Computed values

* ordered Hf0.75Ti0.25C (Cmmm): HSE06 cell volume per atom 11.9 Å³ per atom
* beryllium magnesium telluride (BeMg3Te4) (Cm), uniaxially strained by -1.5% along [010]: HSE06 calculated band-gap energy 3.07 eV
* zinc cadmium tin oxide (ZnCdSn3O8) (Cm), uniaxially strained by +0.5% along [010]: PBEsol E_strained − E_unstrained 0.229 meV per atom, uniaxial stress (tension positive) 1.125 GPa
* zinc titanium oxide (Zn2TiO4) (P-3m1): MACE-MPA-0 (machine-learned potential) (remark: without LO-TO splitting) highest-frequency Γ mode without LO–TO splitting 724 1/cm; vs lab value: Zn2TiO4 (alloy, Fd-3m): highest zone-centre phonon 721 cm⁻¹ (295 K, polarized Raman)
* RhNiCu6 intermetallic (P4/mmm): PBEsol K_0 189 GPa
* Al5As4Sb (I-4m2), +1% uniaxial strain along [001], other dimensions held: DD-RSH-CAM calculated band-gap energy 1.86 eV
* SrLaLiSSe2 (Cmcm): HSE06 (remark: without LO-TO splitting) highest-frequency Γ mode without LO–TO splitting 423 1/cm
* ordered Ba0.5Sr0.5 (Cmmm): r2SCAN intrinsic resistivity at 300 K 30.8 μΩ cm
* NaAgGa2S2Te2 (C2): r2SCAN electron effective mass 0.18 m₀
* lithium vanadium nitride (LiVN2) (I-42d): vdW-DF-cx (remark: without LO-TO splitting) highest-frequency Γ mode without LO–TO splitting 898 1/cm
* CdAl4As4S (R3m), under biaxial strain of +0.5% in the (10-10) plane: PBEsol out-of-plane strain normal to (10-10) -0.371 %
* TaNb4Mo intermetallic (Cmmm): r2SCAN (remark: without LO-TO splitting) highest-frequency Γ mode without LO–TO splitting 232 1/cm
* CrGeSTe (R-3m): r2SCAN (remark: doubtful: it relaxed to a cell whose proportions differ from the given one's by over 8%) minimum optical phonon frequency ω_min at the Γ point (imaginary modes negative) 46.54 1/cm
* Sc4RuCo intermetallic (I422): HSE03 minimum optical phonon frequency ω_min at the Γ point (imaginary modes negative) 96.39 1/cm
* MgZrIrIn (F-43m), +1.5% biaxial strain in the (001) plane: LAK cell volume per atom 18.7 Å³ per atom
* zirconium molybdenum carbide (ZrMo3C4) (I4/mmm): HSE06 ΔE_f -0.09 eV per atom
* LaNiAl intermetallic (P4/nmm): LDA (remark: doubtful: it includes the strain energy of another functional's geometry) ΔE_f -0.43 eV per atom
* Ti4IrZn intermetallic (P4/mmm): PBEsol+SOC DOS within ~0.2 eV of E_F 0.678 states/eV per atom
* zirconium indium carbide (Zr2InC) (R3m): r2SCAN calculated density 6.973 g cm⁻³, average nearest-neighbour interatomic distance 2.519 Å, unit-cell parameter a 3.353 Å, lattice constant c 22.69 Å, average of the 3 shortest interatomic distances from the Zr site 2.300 Å; vs lab value: Zr2InC (P63/mmc): density 7.1 g/cm³ (theoretical density from lattice parameters)
* GaBiIn2S6 (Cm): r²SCAN+D3(BJ) calculated density 4.868 g cm⁻³, average nearest-neighbour interatomic distance 2.470 Å, unit-cell parameter a 19.05 Å, b-axis lattice constant 3.909 Å, lattice constant c 6.420 Å, β (conventional cell) 91.16 deg
* ordered Sn0.5Si0.5HfO4 (Cmmm): AM05 hole effective mass (harmonic mean over directions) 1.830 m₀
* ordered Mg0.6Hg0.4Te (R3m), P = 4 GPa: HSEsol (remark: without LO-TO splitting) highest-frequency Γ mode without LO–TO splitting 304 1/cm
* Mg6SiO8 (Fm-3m): DD-RSH-CAM+SOC calculated minimum direct band gap 9.145 eV
* TaMnIrAl intermetallic (F-43m), uniaxially strained by +1.5% along [111]: LDA (remark: without LO-TO splitting) highest-frequency Γ mode without LO–TO splitting 321 1/cm
* ordered Ti0.5Zr0.5SnSb (P4mm): r2SCAN unit-cell parameter a 3.991 Å, lattice constant c 8.648 Å, calculated density 7.473 g cm⁻³, average nearest-neighbour interatomic distance 2.929 Å
* HfZr2Co3Zn3In3 (Imm2), (001) in-plane biaxial strain of +1.5%, no out-of-plane cell relaxation: r2SCAN (remark: without LO-TO splitting) highest-frequency Γ mode without LO–TO splitting 221 1/cm
* iron germanide (Fe2Ge) (P63/mmc): MS1 (remark: doubtful) cell volume per atom 12.2 Å³ per atom
* SbGa3N3As (P3m1): PBEsol ΔE_f 0.03 eV per atom
* BaSO3 (P21/m): rev-vdW-DF2 calculated minimum direct band gap 4.401 eV
* ordered In0.2Sc0.2Al0.6N (R3m), +2.4% [0001] uniaxial strain, lateral dimensions fixed: HSE06 calculated minimum direct band gap 2.524 eV, E_strained − E_unstrained 8.152 meV per atom, uniaxial stress (tension positive) 8.833 GPa
* Ag2Cu3Al2 (C2/m), -1% uniaxial strain along [001]: HSE06 calculated band-gap energy 0.00 eV
* titanium germanide (TiGe) (Pnma): HSE06 cell volume per atom 15.7 Å³ per atom